At the EAM (force field) level, Ti5Ni3 [P4/mmm] shows a cell volume per atom of 15 Å³/atom.

At the SCAN+rVV10 level, SrNaSb [P6_3/mmc, #194] (-0.5% uniaxial strain along [1-100]) shows a cell volume per atom of 31 Å³/atom.

At the SevenNet-l3i5+D3(BJ) (machine-learned potential) level, Sc2CI2 [P-3m1, #164] shows a cell volume per atom of 22 Å³/atom.

At the r²SCAN level, ordered Ba0.5Ca0.5TiO3 [Pmm2, #25] (-2.4% biaxial strain in the (100) plane) shows a cell volume per atom of 12 Å³/atom.

At the PET-OMAD-S+D3(BJ) (machine-learned potential) level, Ru2GeSi [P21] shows a cell volume per atom of 13 Å³/atom.

According to GGA-PBEsol, Al2Ga3Zr3 [Pmmm, #47] (+1.5% biaxial strain in the (100) plane) has a cell volume per atom of 18 Å³/atom.

At the GGA-PBEsol level, Mg2Mn4Se4TeS [Cm] shows a cell volume per atom of 25 Å³/atom.

According to r²SCAN, TaZr4C3N2 [R-3m, #166] has a cell volume per atom of 12 Å³/atom.

According to r2SCAN+D3(BJ), AgSeO3 [C2/m, #12] has a cell volume per atom of 16 Å³/atom.

According to GGA-PBEsol, HfSi (hafnium monosilicide) [Cmmm, #65] has a cell volume per atom of 17 Å³/atom. When HfSi (Pnma) is measured, the volume is 16.97 Å³/atom (diffraction).

At the MACE-MPA-0 (machine-learned potential) level, ordered NiGe0.5Si0.5 [P2_1, #4] shows a cell volume per atom of 12 Å³/atom.

At the rVV10 level, C8H6Se2 [P2_1/c, #14] shows a cell volume per atom of 12 Å³/atom.

At the GGA-PBEsol level, TiCsI3 [P6_3/mmc, #194] (-1% biaxial strain in the (10-10) plane) shows a cell volume per atom of 36 Å³/atom.

According to PET-OMAD-S (machine-learned potential), AgHfF6 [P4/mmm, #123] (P4/mmm order with 67% unlike pairs) has a cell volume per atom of 18 Å³/atom.

According to r2SCAN+rVV10, Sn2Ge3Se5 [R-3m] has a cell volume per atom of 24 Å³/atom.

At the GGA-PBEsol level, WV2N3 [P3, #143] shows a cell volume per atom of 10 Å³/atom.

According to r²SCAN, SnAg2BeTe4 [C2, #5] has a cell volume per atom of 30 Å³/atom.

At the r2SCAN+rVV10 level, InCoCa [Pnma, #62] (remark: doubtful: a missing or small moment may come from starting with too little spin, or none) shows a cell volume per atom of 20 Å³/atom.

According to GGA-PBEsol, Au7Ag2In2 [C2/m] (+0.5% uniaxial strain along [001]) has a cell volume per atom of 19 Å³/atom.

According to SevenNet-l3i5 (machine-learned potential), Ti4Nb3Ge4 [Immm, #71] has a cell volume per atom of 17 Å³/atom.

According to MACE-MPA-0 (machine-learned potential), SnPb2HgTe4 [P2/m, #10] has a cell volume per atom of 33 Å³/atom.

At the GGA-PBEsol level, Cu2AgPTe4 [Fmm2, #42] shows a cell volume per atom of 26 Å³/atom.

According to SCAN, MgHfPd2 [Fm-3m] has a cell volume per atom of 17 Å³/atom.

According to SOGGA, Ag4In3 [I4/mmm] (at 5 GPa) has a cell volume per atom of 18 Å³/atom.